1. MoNbS4, two-dimensional crystal: HSEsol computed band gap 0.00 eV
2. SnSi2O6 (C2): rSCAN computed band gap 4.02 eV
3. Al5PAs3Sb (R3m), (11-20) facet, 8.1-Å-thick slab: PBE+D3(BJ) computed band gap 0.98 eV
4. GaAl2P3 (I-4m2), (100) facet, 5.8-Å-thick slab: PBE+D3 computed band gap 0.45 eV
5. CsKAgSbCl6 (F-43m): PBEsol computed band gap 1.24 eV
6. ordered Mg0.5Cd0.5Te (P3m1), (11-20) facet, 4.6-Å-thick slab: HSE06@PBE computed band gap 3.33 eV
7. CsCl-type IrGa (Pm-3m): HSEsol computed band gap 0.00 eV
8. K5SrCaP3 (I-4m2): r²SCAN computed band gap 0.90 eV
9. YAlO3 (R-3c), (11-20) facet, 10.6-Å-thick slab: HSE06@PBE computed band gap 5.61 eV
10. TiTaO4 (P2_1/c): PBEsol computed band gap 0.00 eV
11. BiIr2NbS8 (Pmn2_1): HSE06 computed band gap 0.66 eV
12. Ag2AlGaAs2I2 (C2), (100) surface, 15.3 Å film: HSE06@PBE computed band gap 1.12 eV
13. L10 PdNi (P4/mmm), (110) facet, 3.8-Å-thick slab: PBEsol computed band gap 0.00 eV
14. In3Ga2P3As2 (R3m), (11-20) facet, 8.2-Å-thick slab: r2SCAN+D3(BJ) computed band gap 1.46 eV
15. MnP-type PtGe (Pnma), (010) surface, 3.7 Å film: PBE computed band gap 0.00 eV [measured: bulk PtGe (Pnma): band gap 0 eV (a metal, no gap)]
16. HfMoCN (P3m1), (11-20) facet, 8.8-Å-thick slab: LDA computed band gap 0.00 eV
17. ZrTaSi4 (F222): RPBE computed band gap 0.00 eV
18. MgCd2Zn3O6, (10-10)-oriented film, approximately 10 Å in thickness, {11-20}-oriented in the parent hexagonal frame, copper in place of the outermost cadmium: r²SCAN computed band gap 0.97 eV
19. Ba2F2ICl (P4mm): PBEsol computed band gap 4.34 eV
20. Na2Te (Fm-3m): PBE0@PBE computed band gap 3.70 eV
21. body-centered cubic Ag: LDA computed band gap 0.00 eV [measured: Ag (Fm-3m): band gap 0 eV (a metal, no gap)]
22. WS2 (P6_3/mmc), two-dimensional crystal, 1 monolayer: PBE computed band gap 1.97 eV [measured: WS2 (2H monolayer, P63/mmc): band gap 2.26 eV (monolayer, UV-vis absorption)]
23. face-centered cubic Ru, (001) facet, 7.5-Å-thick slab: LDA computed band gap 0.00 eV [measured: bulk Ru (hexagonal, P63/mmc): band gap 0 eV (a metal, no gap)]
24. WSeTe (P6_3mc), two-dimensional crystal, 2 ML: LDA computed band gap 0.74 eV
25. ZrTi3O8 (Cmmm): PBEsol computed band gap 1.94 eV
26. Ga2AlP2As (P3m1), (11-20) facet, 5.9-Å-thick slab: PBEsol+D3 computed band gap 0.44 eV
27. beta-Sn3N4, (0001) facet, 3.5-Å-thick slab: PBE+D3(BJ) computed band gap 1.21 eV [measured: bulk Sn3N4 (γ, spinel, Fd-3m): band gap 1.55 eV]
28. SnGe2S3Se3 (P31m): HSEsol computed band gap 0.83 eV
29. YIn2AlN4 (Cm): PBEsol0 computed band gap 3.14 eV
30. Sn4Te3S3Se2, two-dimensional crystal: LDA computed band gap 0.00 eV
31. CdI2-type PtSe2, two-dimensional crystal, 2 ML: rev-vdW-DF2 computed band gap 0.36 eV [measured: PtSe2 (1T trilayer, P-3m1): band gap 0.0 eV (few layers, film, 3 layers, 20 K, scanning tunneling spectroscopy)]
32. ZrS3, two-dimensional crystal: r²SCAN computed band gap 1.55 eV